Simulation summary

When Nb2C (niobium hemicarbide) (space group P4_2/mnm, #136) is calculated with DFT-LDA, the DOS near EF (about ±0.2 eV) is 0.513 states/eV per atom. We ran DFT-LDA on Mo2PdTe3Se3 (space group R3) and found that its DOS near EF (about ±0.2 eV) is 0.836 states/eV per atom and its largest on-site spin moment is 0.000 μ_B. We ran MVS on Ga2Sb (space group P63/mmc) (+2.4% uniaxial strain along [0001]) and found that its DOS near EF (about ±0.2 eV) is 0.343 states/eV per atom. We ran GGA-PBEsol on Mo3In (space group Pm-3n) and found that its DOS near EF (about ±0.2 eV) is 0.526 states/eV per atom, its shear modulus (VRH average) is 101.4 GPa, its VRH Young's modulus is 265.0 GPa, its C11 is 413.6 GPa, its C12 is 135.4 GPa and its C44 is 81.96 GPa. When ScIr2Al3 (space group P6/mmm, #191) (constrained to the YIr2Al3 lattice) is calculated with DFT-LDA, the DOS near EF (about ±0.2 eV) is 0.583 states/eV per atom. We ran GGA-PBEsol on NiAu3 (space group P4/mmm, #123) ((001) plane strained biaxially by -4.5%, remaining dimensions unchanged) and found that its DOS near EF (about ±0.2 eV) is 0.480 states/eV per atom, its Fermi velocity averaged over the Fermi surface is 6.202 10⁵ m/s, its strain energy Es is 84.53 meV per atom and its ⟨σ∥⟩ (tension positive) is -22.27 GPa. We ran HSE on TaNbMoP3 (space group R3, #146) and found that its DOS near EF (about ±0.2 eV) is 0.334 states/eV per atom. We ran r²SCAN on CdMnP (space group P4/nmm, #129) and found that its DOS near EF (about ±0.2 eV) is 0.316 states/eV per atom, its spin polarization near the Fermi level is 2.88 % and its largest on-site spin moment is 3.740 μ_B. When MnP (manganese monophosphide) (space group Cmcm, #63) is calculated with r²SCAN, the DOS near EF (about ±0.2 eV) is 0.665 states/eV per atom and the Fermi velocity averaged over the Fermi surface is 1.986 10⁵ m/s. When K3NaN4Cl2 (space group Cm, #8) is calculated with r²SCAN, the DOS near EF (about ±0.2 eV) is 0.524 states/eV per atom. We ran r²SCAN on ordered Sn0.5Ge0.25Si0.25 (space group Pmm2, #25) (at a pressure of 0.5 GPa) and found that its DOS near EF (about ±0.2 eV) is 0.034 states/eV per atom. When Ti3Cu (space group Pm-3n, #223) (constrained to the Ti3Au lattice) is calculated with N12, the DOS near EF (about ±0.2 eV) is 1.470 states/eV per atom. We ran r2SCAN+rVV10 on MgScCuSn (space group F-43m, #216) (constrained to the MgScPdSn lattice) (remark: doubtful) and found that its DOS near EF (about ±0.2 eV) is 0.367 states/eV per atom and its Fermi velocity averaged over the Fermi surface is 4.863 10⁵ m/s. When TaSi3C4 (space group R3m, #160) is calculated with DFT-LDA, the DOS near EF (about ±0.2 eV) is 0.346 states/eV per atom. We ran r²SCAN on Ba2Rh2Zn (space group R-3m, #166) (remark: doubtful) and found that its DOS near EF (about ±0.2 eV) is 0.600 states/eV per atom. We ran rev-vdW-DF2 on TaTiNb4Si4 (space group P4/m, #83) (under biaxial strain of +1% in the (001) plane) and found that its DOS near EF (about ±0.2 eV) is 0.566 states/eV per atom. When Zr2PdNiCu2In2 (space group P-4m2, #115) is calculated with revTPSS, the DOS near EF (about ±0.2 eV) is 0.408 states/eV per atom. When Sn2TiSe4Te2 (space group C2/m, #12) (at a pressure of 6 GPa) is calculated with LDA (VWN), the DOS near EF (about ±0.2 eV) is 0.428 states/eV per atom. We ran HISS on SrRhFeB2 (space group I-4m2) (remark: doubtful: a missing or small moment may come from starting with too little spin, or none) and found that its DOS near EF (about ±0.2 eV) is 0.143 states/eV per atom. We ran optB86b-vdW on Pd5Sn (space group C2/m, #12) and found that its DOS near EF (about ±0.2 eV) is 0.595 states/eV per atom. We ran WC on ScTiMo4 (space group F-43m, #216) (constrained to the ScHfMo4 lattice) and found that its DOS near EF (about ±0.2 eV) is 0.831 states/eV per atom. When InGa3N3As (space group P3m1) (on the lattice of InAl3N3As) is calculated with BEEF-vdW, the DOS near EF (about ±0.2 eV) is 0.113 states/eV per atom. When MgTiZn (space group P4/nmm) is calculated with r²SCAN, the DOS near EF (about ±0.2 eV) is 0.610 states/eV per atom. We ran SOGGA on V2B3 (space group Cmcm) and found that its DOS near EF (about ±0.2 eV) is 0.381 states/eV per atom. We ran GGA-PBEsol on Heusler FeCo2Ge (+1.2% uniaxial deformation along [110]) and found that its DOS near EF (about ±0.2 eV) is 1.163 states/eV per atom, its Fermi velocity averaged over the Fermi surface is 2.101 10⁵ m/s, its spin polarization near the Fermi level is -67.44 %, its largest on-site spin moment is 2.798 μ_B, its strain energy Es is 1.108 meV per atom and its uniaxial normal stress (compression negative) is 2.459 GPa. When NiSi2 (nickel disilicide) (space group Fm-3m, #225) (under biaxial strain of -1% in the (001) plane) is calculated with DFT-LDA, the DOS near EF (about ±0.2 eV) is 0.292 states/eV per atom, the Fermi velocity averaged over the Fermi surface is 6.607 10⁵ m/s, the direction-averaged ωp is 5.702 eV, the ħω_p,ab is 5.643 eV, the ħω_p,c is 5.816 eV and the directionally averaged resistivity–mean free path product is 12.29 10⁻¹⁶ Ω m². In the lab, unstrained NiSi2 (Fm-3m) shows a plasma energy of 4.6 eV (Drude fit to optical constants). In the lab, unstrained NiSi2 (Fm-3m) shows a plasma energy of 4.6 eV. When PdAuO2 (space group P6_3/mmc, #194) is calculated with HSE, the DOS near EF (about ±0.2 eV) is 0.454 states/eV per atom. We ran r2SCAN-L on VB2 (vanadium diboride) (space group R-3m, #166) and found that its DOS near EF (about ±0.2 eV) is 0.524 states/eV per atom and its Fermi velocity averaged over the Fermi surface is 4.022 10⁵ m/s. When Ga3Al2N4Sb (space group R3m, #160) is calculated with PBEsol+D3(BJ) (remark: doubtful), the DOS near EF (about ±0.2 eV) is 0.146 states/eV per atom. When Y4Ru3In (space group P4/mmm, #123) is calculated with r²SCAN, the DOS near EF (about ±0.2 eV) is 0.555 states/eV per atom. When Yb2ScInO (space group P4/mmm, #123) is calculated with PBEsol+U, the DOS near EF (about ±0.2 eV) is 0.397 states/eV per atom. When Ru5Si (space group Cmmm) is calculated with MS-B86bl, the DOS near EF (about ±0.2 eV) is 0.976 states/eV per atom.